Pb2GeSiO8 in Cmm2; PBEsol; theoretical density 7.981 g/cm³; mean nearest-neighbour distance 1.892 angstrom; unit-cell edge length a 6.533 angstrom; lattice parameter b 6.560 angstrom; lattice parameter c 6.245 angstrom; average nearest-neighbor distance at the 6-coordinate Pb site 2.149 angstrom
MnTl2GeTe4 in I-42m, #121, biaxially strained by +1.2% in the (001) plane; RPBE; largest local magnetic moment (spin contribution) 4.430 μB
merenskyite (palladium ditelluride), pressurized to 6 GPa; PBEsol; mean density of states in a window of roughly ±0.2 eV centred on EF 0.445 states/eV per atom; average Fermi velocity 7.358 10⁵ m/s
MoW2S5Se in Cm, #8, ε_[010] = -1%, uniaxial; GFN1-xTB (tight binding); average electron effective mass 0.92 m₀
Sn3Ge4SeTe6 in Cm, -2% biaxial strain in the (001) plane; TASK; calculated lowest direct band-gap energy E_dir 0.535 eV
CdPbI4 in P4/mmm, #123; PBE (remark: without LO-TO splitting); top zone-centre optical mode 101 cm^-1
Mo2TaB6 in P6/mmm, #191, +1.5% [11-20]/[1-100] shear strain; PBEsol; mean density of states in a window of roughly ±0.2 eV centred on EF 0.483 states/eV per atom; shear component of the stress tensor 3.132 GPa
In3GaPAs3 in Pmm2; MACE-MPA-0 (machine-learned potential) (remark: without LO-TO splitting); top zone-centre optical mode 306 cm^-1
In2PAs in P-4m2, #115, biaxially strained by +2.4% in the (001) plane; PBE+D3; total energy per atom referenced to zero strain 6.349 meV/atom; mean in-plane stress (negative in compression) 1.655 GPa
Mn2SrAs2 in P-3m1, #164, ferromagnetically ordered; r²SCAN; mean density of states in a window of roughly ±0.4 eV centred on EF 0.734 states/eV per atom; electron spin polarization in an energy window around EF -32.08 %; largest local magnetic moment (spin contribution) 3.078 μB [experiment: Mn2SrAs2 (trigonal CaAl2Si2-type, P-3m1): ordered moment 3.6 μB (for Mn, neutron diffraction)]
reidite-type hafnium orthosilicate; PBE; atomic volume 10.0 Å³ per atom [experiment: HfSiO4 (I41/amd): volume 10.73 Å³/atom (diffraction)]
Cd4HgTe5 in R3m; PET-MAD-S 1.6 (machine-learned potential); atomic volume 35.3 Å³ per atom
AlGaO3 in Cm, #8, ε_[001] = +3%, uniaxial; LDA; calculated energy band gap 3.00 eV [experiment: AlGaO3 (alloy, R-3c): band gap 6.45 eV (film, XPS energy-loss onset)]
indium(III) fluoride in Pm-3m, #221, biaxially strained by -2% in the (110) plane; PBE; total energy per atom referenced to zero strain 7.136 meV/atom; mean in-plane stress (negative in compression) -2.893 GPa
Bi3SbS3Te3 in R3m, #160, +2% [1-100] uniaxial strain, lateral dimensions fixed; LDA; calculated energy band gap 0.41 eV
Ni8GeSi3 in Imm2, #44, pressurized to 8 GPa; PBEsol; maximum distance from Ni to its first-shell neighbors 2.591 angstrom; volumetric change -3.334 %
H2TiTeO6 in R-3, #148; r²SCAN (remark: doubtful); hole effective mass (harmonic mean over directions) 1.162 m₀
Mo2NbTa2C5 in I4/mmm, #139; PET-OMat-S (machine-learned potential) (remark: without LO-TO splitting); top zone-centre optical mode 634 cm^-1
NbCrCN in R3m, #160; LDA (VWN); magnetic moment 0.42 μB/atom
defect chalcopyrite zinc indium selenide, biaxially strained by +2.25% in the (001) plane; PET-OMAD-S (machine-learned potential); atomic volume 27.0 Å³ per atom [experiment: unstrained ZnIn2Se4 (I-4): volume 26.60 Å³/atom (diffraction)]
L10 MnPt, biaxially strained by +1% in the (110) plane; PBEsol (remark: not the ground state); unit-cell edge length a 2.864 angstrom; lattice parameter c 3.556 angstrom; theoretical density 14.24 g/cm³; mean nearest-neighbour distance 2.679 angstrom; minimum first-shell distance around Mn 2.679 angstrom; maximum distance from Mn to its first-shell neighbors 2.864 angstrom [experiment: unstrained MnPt (P4/mmm): a = 2.726, c = 3.712 Å (diffraction)]
MgZnTe2 in P3m1, +1.6% biaxial strain in the (0001) plane; PBEsol; calculated lowest direct band-gap energy E_dir 1.146 eV
Ga2PAs in P3m1, #156, -3% (10-10) biaxial strain, out-of-plane dimension fixed; PBEsol; total energy per atom referenced to zero strain 25.35 meV/atom; mean in-plane stress (negative in compression) -6.572 GPa
dreyerite (bismuth orthovanadate); WC; calculated lowest direct band-gap energy E_dir 2.561 eV